{"compound": "Bi2 Nb2 O9 Sr1", "space_group": "No. 36", "method": "DFT-PBEsol", "calculated minimum direct energy gap [eV]": 2.37, "experiment": "band gap = 3.43 eV (orthorhombic)"}
{"compound": "B21 W5", "space_group": "No. 176", "method": "r2SCAN+D3", "formation energy from the elements [eV per atom]": -0.24}
{"compound": "fluorite EuF2", "method": "RPBE", "a-axis lattice constant [angstrom]": 5.996, "experiment": "a = 5.836 Å (fluorite)"}
{"compound": "monoclinic ZrO2", "space_group": "No. 14", "method": "DFT-r2SCAN", "a-axis lattice constant [angstrom]": 5.154, "unit-cell parameter b [angstrom]": 5.226, "lattice constant c [angstrom]": 5.332, "beta [°]": 99.41, "experiment": "a = 5.147, b = 5.204, c = 5.313 Å (X-ray powder diffraction, on the paper's own axes)"}
{"compound": "Be", "space_group": "No. 194", "method": "r2SCAN+D3", "a-axis lattice constant [angstrom]": 2.239, "lattice constant c [angstrom]": 3.541, "experiment": "a = 2.286, c = 3.584 Å (hcp)"}
{"compound": "Ce7 Ni3", "space_group": "No. 186", "method": "PBE+D3", "remark": "it relaxed far from the starting structure", "elastic modulus C33 [GPa]": 92.4, "elastic modulus C44 [GPa]": 17.1, "elastic modulus C66 [GPa]": 15.1}
{"compound": "PtSe2", "space_group": "P-3m1", "method": "B3LYP", "remark": "it relaxed far from the starting structure; without LO-TO splitting", "top zone-centre optical mode [cm-1]": 231}
{"compound": "In4 P6 S18", "space_group": "No. 14", "method": "revPBE", "remark": "it relaxed far from the starting structure", "average volume per atom [A^3/atom]": 32.9, "experiment": "volume = 22.39 Å³/atom (diffraction)"}
{"compound": "hexagonal La2O3", "method": "r2SCAN0", "aggregate shear modulus [GPa]": 46.1, "isotropic Young's modulus [GPa]": 123, "polycrystalline Poisson's ratio ν": 0.339, "elastic modulus C11 [GPa]": 225, "elastic modulus C12 [GPa]": 132, "elastic modulus C13 [GPa]": 88.5}
{"compound": "Cs2 Ge3 Te8 Zn1", "space_group": "No. 19", "method": "MS2", "a-axis lattice constant [angstrom]": 8.199, "unit-cell parameter b [angstrom]": 13.469, "lattice constant c [angstrom]": 18.837, "experiment": "a = 8.134, b = 13.114, c = 18.826 Å (293 K, diffraction, on the paper's own axes)"}
{"compound": "L21 Pd2ZrAl", "method": "r2SCAN+rVV10", "formation energy from the elements [eV per atom]": -0.82}
{"compound": "marcasite FeTe2", "space_group": "No. 58", "method": "B3LYP", "formation energy from the elements [eV per atom]": 0.04, "experiment": "formation enthalpy = -17.2 kcal/mol, or -0.249 eV/atom (298 K)"}
{"compound": "thiospinel CuV2S4", "method": "revPBE+D3", "a-axis lattice constant [angstrom]": 9.637, "experiment": "a = 9.824 Å (spinel)"}
{"compound": "BeSO4", "space_group": "I-4", "method": "r2SCANh", "average volume per atom [A^3/atom]": 11.6, "experiment": "volume = 11.59 Å³/atom (diffraction)"}
{"compound": "cubic Laves phase HfZn2", "method": "r2SCANh", "a-axis lattice constant [angstrom]": 7.302, "experiment": "a = 7.32 Å (diffraction)"}
{"compound": "B3 BeTe", "system": "single point on the r2SCAN geometry", "method": "PBE0", "calculated minimum direct energy gap [eV]": 5.16, "experiment": "smallest direct gap = 4.1 eV (zinc blende, 300 K, optical reflection)"}
{"compound": "GdRh", "space_group": "Pm-3m", "method": "optB88-vdW", "a-axis lattice constant [angstrom]": 3.452, "experiment": "a = 3.442 Å (CsCl type)"}
{"compound": "cubic Laves phase TaCo2", "method": "PBE+D3", "average volume per atom [A^3/atom]": 12.3, "experiment": "volume = 12.59 Å³/atom (diffraction)"}
{"compound": "Cd1 Eu1 Ge1 S4", "space_group": "No. 40", "method": "B3LYP", "calculated minimum direct energy gap [eV]": 2.53, "experiment": "band gap = 2.5 eV"}
{"compound": "As1 O5 Rb1 Ti1", "space_group": "No. 33", "method": "HSEsol", "remark": "of the electrons alone, at long wavelengths", "index of refraction": 1.82, "double refraction": 0.0887, "experiment": "refractive index = 1.8846 (single crystal, at 1064 nm, greatest principal value, 293 K), size of the birefringence = 0.0782 (at 1064 nm)"}
{"compound": "As3 Sn4", "space_group": "No. 166", "method": "r2SCAN+D4", "formation energy from the elements [eV per atom]": -0.07}
{"compound": "K1 Sb1", "space_group": "No. 14", "method": "r2SCAN0", "calculated minimum direct energy gap [eV]": 2.02, "experiment": "band gap = 0.9 eV"}
{"compound": "Cl4 W1", "space_group": "No. 12", "method": "B3LYP", "formation energy from the elements [eV per atom]": -0.94, "experiment": "formation enthalpy = -443 kJ/mol (298 K)"}
{"compound": "chalcostibite CuSbS2", "system": "structure from r2SCAN with the rVV10 vdW correction", "method": "DD-r2SCANH with spin-orbit coupling", "calculated band gap [eV]": 1.45, "experiment": "band gap = 1.5 eV"}
{"compound": "Sn3 Y5", "space_group": "No. 193", "method": "DFT-r2SCAN", "a-axis lattice constant [angstrom]": 8.958, "lattice constant c [angstrom]": 6.600, "experiment": "a = 8.902, c = 6.536 Å (hexagonal, hP16)"}
{"compound": "AlB2-type ZrB2", "method": "LAK", "formation energy from the elements [eV per atom]": -1.03, "experiment": "formation enthalpy = -1.012 eV/atom (298 K, vapour pressure)"}
{"compound": "HgCr2S4", "space_group": "Fd-3m", "method": "SCAN", "a-axis lattice constant [angstrom]": 10.269, "experiment": "a = 10.235 Å (spinel)"}
{"compound": "Be2SiO4", "space_group": "R-3", "method": "BEEF-vdW", "average volume per atom [A^3/atom]": 9.1, "experiment": "volume = 8.75 Å³/atom (298 K, diffraction)"}
{"compound": "RuO2", "space_group": "Pa-3", "method": "rev-vdW-DF2", "a-axis lattice constant [angstrom]": 4.852, "experiment": "a = 4.859 Å (time-of-flight neutron powder diffraction)"}
{"compound": "Na1 O6 Sc1 Se2", "space_group": "No. 62", "method": "r2SCAN0", "a-axis lattice constant [angstrom]": 12.761, "unit-cell parameter b [angstrom]": 5.455, "lattice constant c [angstrom]": 8.103, "experiment": "a = 12.807, b = 5.465, c = 8.141 Å (298 K, diffraction, on the paper's own axes)"}
{"compound": "Cr3Si", "space_group": "Pm-3n", "method": "DFT-PBE", "aggregate shear modulus [GPa]": 155, "isotropic Young's modulus [GPa]": 384, "polycrystalline Poisson's ratio ν": 0.241, "elastic modulus C11 [GPa]": 481, "elastic modulus C12 [GPa]": 130, "elastic modulus C13 [GPa]": 130, "experiment": "shear modulus = 137 GPa, Young's modulus = 351 GPa, Poisson's ratio = 0.286, C11 = 415.5 GPa (single crystal, ultrasonic wave speeds), C12 = 98.7 GPa"}
{"compound": "Cs1 Lu7 S11", "space_group": "No. 64", "method": "DFT-PBE", "formation energy from the elements [eV per atom]": -2.01}